Simulation summary

HSE06 predicts that Pb4SnSTe4 [R-3m] ((10-10) in-plane biaxial strain of -1%) (remark: without LO-TO splitting) has a highest phonon wavenumber at q = 0 (without LO–TO splitting) of 188 cm⁻¹.

LDA predicts that CoAgSn4 [P4/mmm] has a formation enthalpy of -0.05 eV per atom.

HSE06 gives CaCl2-type GeO2 (under 4.5 GPa) (remark: without LO-TO splitting) a highest phonon wavenumber at q = 0 (without LO–TO splitting) of 888 cm⁻¹. When GeO2 (rutile-type, P42/mnm) at ambient pressure is measured, the highest zone-centre phonon is 873 cm⁻¹ (300 K, micro-Raman spectroscopy).

GGA-PBEsol predicts that BaSr2CaSe4 [P2/m] (-1% uniaxial strain along [100]) has a ΔE vs. the undeformed cell of 0.557 meV/atom and a tension-positive uniaxial stress of -0.591 GPa.